compound & space group & case & functional & remark & result & observed \\
\hline
MgYNO & Pca21 & - & PBEsol & - & Debye temperature from elastic constants 606.5 K & - \\
Ni3Ti5 & P4/mmm & - & r2SCAN & - & unit cell dimension a 2.976 Å; c lattice constant 12.88 Å; mass per unit volume 6.047 g/cc; mean NN distance 2.598 Å & - \\
Ce3Pt4Ge2Si2 & Immm & at 1.5 GPa & PBEsol & - & unit cell dimension a 3.961 Å; b lattice parameter 4.178 Å; c lattice constant 25.04 Å; mass per unit volume 11.24 g/cc; mean NN distance 2.591 Å; d_min(Ge–first shell) 2.448 Å & - \\
CrMg3O6 & R3 & - & r2SCAN & - & volume per atom 10 Å^3/atom & - \\
CuLiNaF6 & P-31c & - & BLYP & - & calculated energy band gap 0.0 eV & - \\
AlIn2Se4 & I-4 & - & r2SCAN+D3(BJ) & - & density of states within about 0.2 eV of the Fermi energy 0.331 states/eV per atom & - \\
Sm3LaN4 & Pm-3m & uniaxial [110] strain of -1.2% & HSE06 & - & total magnetic moment per atom 1.9 μB per atom & - \\
In2CdCs4Cl12 & R-3m & - & r2SCAN & - & volume per atom 30 Å^3/atom & - \\
ZnPd6Cr & P4/mmm & ↑↑↓ & PBEsol & - & total magnetic moment per atom 0.1 μB per atom & - \\
AlHg2CuTe4 & Pmn21 & uniaxial [100] strain of -2% & HSE06 & - & strong-absorption onset (α = 10 μm⁻¹) 2.244 eV; reflectance R at λ = 589 nm 31.83 %; real part of the complex refractive index at 589 nm 3.553; k (589 nm) 0.341; real part of the complex refractive index at 193 nm 1.832; k (193 nm) 2.302 & - \\
TaNiSr2O6 & Fm-3m & - & TASK & - & density of states within about 0.2 eV of the Fermi energy 0.135 states/eV per atom; spin polarization near the Fermi level 99.81 %; maximum atom-resolved spin moment 1.001 Bohr magnetons & - \\
Ga2Ti4S & C2/m & - & PET-OMat-S (machine-learned potential) & - & G_Hill 43.89 GPa; Young's modulus (Voigt–Reuss–Hill average) 116.9 GPa; Voigt-Reuss-Hill Poisson ratio ν_VRH 0.332; longitudinal acoustic velocity (polycrystalline average) 5.739 km/s; S-wave velocity of the polycrystalline material 2.880 km/s; Debye temperature from elastic constants 379.5 K & - \\
CuCr2S4 & P2/m & - & SCAN & doubtful: it includes the strain energy of another functional's geometry & relative energy vs. the I41/amd polymorph 121.7 meV atom⁻¹ & - \\
Hg4CdZnSe2Te4 & C2 & - & HSE06 & - & calculated energy band gap 2.0 eV & - \\
CuAl2-type iron distannide & - & -2.4% biaxial strain in (001), no Poisson relaxation & r2SCAN+rVV10 & doubtful & E_strain 14.98 meV atom⁻¹; mean in-plane normal stress in the tension-positive convention -5.653 GPa & - \\
AuAlMn2 & P4/mmm & same cell size and shape as Mn2AlZn & PBEsol+DMFT & - & largest long-lived d-shell local moment in the paramagnetic state 2.508 Bohr magnetons; largest unscreened (instantaneous) d-shell local moment 2.949 Bohr magnetons & - \\
Bi4As2Se3 & P-3m1 & - & HSE12 & - & calculated energy band gap 0.9 eV & - \\
Al2Ga4InAs7 & R3m & - & PBEsol & - & calculated energy band gap 0.2 eV & - \\
TiAg2N2 & P-3m1 & - & r2SCAN & - & mass per unit volume 7.769 g/cc; mean NN distance 2.207 Å; unit cell dimension a 3.066 Å; c lattice constant 7.656 Å; mean distance between the silver site and the 3 closest atoms 2.433 Å & - \\
InNi2 & Cmcm & uniaxial [100] strain of -1.5% & r2SCAN & - & volume per atom 14 Å^3/atom & unstrained InNi2 (P63/mmc): volume = 12.97 Å³/atom (diffraction) \\
Rb2LiAuH6 & I4/mmm & - & PBEsol & - & directional harmonic mean hole mass ⟨1/mh*⟩⁻¹ 0.765 m_e; G_Hill 11.87 GPa; Young's modulus (Voigt–Reuss–Hill average) 28.51 GPa; C11 33.09 GPa; C12 5.61 GPa & - \\
YCuF6 & R-3m & - & SevenNet-0 (machine-learned potential) & - & volume per atom 11 Å^3/atom & - \\
HfRb4S4 & I-42m & - & HSE06 & - & heat of formation -1.4 eV atom⁻¹ & - \\
Pt2AgNiSi4 & Pm & - & r2SCAN & - & mean distance between the silver site and the 10 closest atoms 2.693 Å & - \\